DFT results

When HfSiO4 [Cmmm] is calculated with PBE, the lattice constant a is 6.371 Å, the lattice constant b is 6.563 Å, the lattice constant c is 2.971 Å, the density is 7.232 g/cm³, the mean distance to the nearest neighbour is 1.862 Å and the shortest distance from Si to its first shell of neighbours is 1.781 Å. In the lab, HfSiO4 (hafnon, zircon type, I41/amd) shows a density of 7 g/cm³.

When rhombohedral In3ScO6 [No. 146] is calculated with PBE, the density is 6.242 g/cm³, the mean distance to the nearest neighbour is 2.124 Å, the lattice constant a is 5.518 Å, the lattice constant c is 14.69 Å and the mean distance from the Sc site to its 6 nearest neighbours is 2.148 Å.

When FeGa3 [P42/mnm] (+1% biaxial strain in the (001) plane) is calculated with PBE, the hole mass (harmonic mean over directions) is 1.433 m_e, the energy relative to the unstrained cell is 1.771 meV/atom and the mean in-plane stress, positive in tension is 1.763 GPa.

We ran LAK on akimotoite (MgSiO3) and found that its calculated band gap is 6.9 eV. Experimentally, MgSiO3 (enstatite, Pbca) has a band gap of 8.8 eV (300 K, normal-incidence specular reflectance).

When monoclinic GdGa2AlO6 [No. 8] is calculated with SevenNet-l3i5 (machine-learned potential) (remark: without LO-TO splitting), the highest zone-center phonon frequency is 766 cm-1.

When monoclinic WCr3O12 [No. 6] is calculated with r2SCAN+rVV10, the hole mass (harmonic mean over directions) is 2.130 m_e.

We ran PBE+D3(BJ) on LuCuF2Cl2 [P4mm] and found that its mean electron effective mass is 0.38 m_e.

We ran PBEsol on tetragonal SrMgSi [No. 129] and found that its density is 3.077 g/cm³, its mean distance to the nearest neighbour is 2.953 Å, its lattice constant a is 4.490 Å, its lattice constant c is 7.496 Å and its mean distance from the Sr site to its 9 nearest neighbours is 3.346 Å.

When cubic CsTlCl3 [No. 225] ((001) biaxial strain, ε = -2%) is calculated with PBE, the mean electron effective mass is 0.27 m_e.

When full-Heusler NbFe2Al [No. 225] is calculated with HSE06, the calculated band gap is 1.3 eV.

We ran MACE-MPA-0 (machine-learned potential) on hexagonal MgS [No. 186] (uniaxially strained by -1.5% along [1-100]) and found that its volume is 23 Å³/atom. Experiment gives unstrained MgS (Fm-3m) a volume of 17.61 Å³/atom (diffraction).

We ran r2SCAN+D4 on cristobalite-type BPO4 [I-4] (+1% uniaxial strain along [100]) and found that its mean electron effective mass is 0.56 m_e.

We ran PBE on HfV [P-6m2] and found that its net magnetic moment is 0.5 μB/atom.

When trigonal ordered Mg0.25Zn0.75O [No. 156] is calculated with LDA, the calculated band gap is 1.2 eV. Measurements on Mg0.25Zn0.75O (alloy, P63mc) find a band gap of 3.83 eV (film, optical absorption).

We ran PBEsol on orthorhombic Mn2Fe2PdNi11 [No. 38] ((100) biaxial strain, ε = -1%) and found that its volume is 11 Å³/atom.

When trigonal VSn3S4Se4 [No. 164] is calculated with PBE+D3(BJ), the net magnetic moment is 0.1 μB/atom.

We ran PBEsol on orthorhombic Pb3F5I [No. 36] and found that its lattice constant a is 4.343 Å, its lattice constant b is 7.298 Å, its lattice constant c is 22.39 Å, its density is 7.894 g/cm³, its mean distance to the nearest neighbour is 2.494 Å and its shortest distance from Pb to its first shell of neighbours is 2.315 Å.

We ran PBEsol on rhombohedral ZnAu2PbSn2 [No. 160] and found that its density of states within about 0.2 eV of the Fermi level is 0.379 states/eV per atom.

When cubic ZrZn3 [No. 221] is calculated with PET-OMat-S (machine-learned potential), the volume is 17 Å³/atom.

When monoclinic BeCd2ZnSe4 [No. 6] ((100) biaxial strain, ε = +1.5%) is calculated with PBE0@PBE, the calculated smallest direct gap is 2.540 eV.

When monoclinic ordered PbS0.4Se0.6 [No. 12] is calculated with MACE-MPA-0 (machine-learned potential) (remark: without LO-TO splitting), the highest zone-center phonon frequency is 190 cm-1.

When monoclinic NaTlSb2S4 [No. 12] is calculated with PET-OMAD-S (machine-learned potential) (remark: without LO-TO splitting), the highest zone-center phonon frequency is 255 cm-1.

When rock salt TiN [No. 225] is calculated with PET-OMat-S (machine-learned potential), the volume is 10 Å³/atom. As measured, it has a volume of 9.51 Å³/atom (diffraction).

When trigonal ordered Ti0.5Zr0.5S2 [No. 156] (uniaxially strained by +1.5% along [11-20]) is calculated with LDA, the calculated smallest direct gap is 0.245 eV.